* arsenic(III) selenide, free-standing 2D crystal, -0.8% uniaxial strain along a shortest lattice vector: HSE06@PBE calculated direct band gap 2.375 eV
* zinc-blende CuCl (F-43m): GLLB-SC calculated direct band gap 2.591 eV; vs experiment: band gap 3.4 eV
* ScBN2 (R3m), on the lattice of GaBN2: GW (G0W0@PBE) calculated direct band gap 3.812 eV
* In₃P₂As (#156), +1.5% biaxial strain in the (0001) plane: DFT-LDA (remark: doubtful: the gap is so narrow that the bands may be crossed or inverted) calculated direct band gap 0.092 eV
* reidite (zirconium(IV) silicate) (#88), +1% biaxial strain in the (001) plane: DFT (PBE) calculated direct band gap 4.158 eV
* Mo4S4Se3Te (P3m1): DFT-LDA calculated direct band gap 0.521 eV
* BiSbSeTe₂ (#6), +4.5% shear strain between [010] and [100]: GLLB-SC calculated direct band gap 0.206 eV
* BaSn₃O₄, free-standing 2D crystal: HSE06@PBE calculated direct band gap 2.566 eV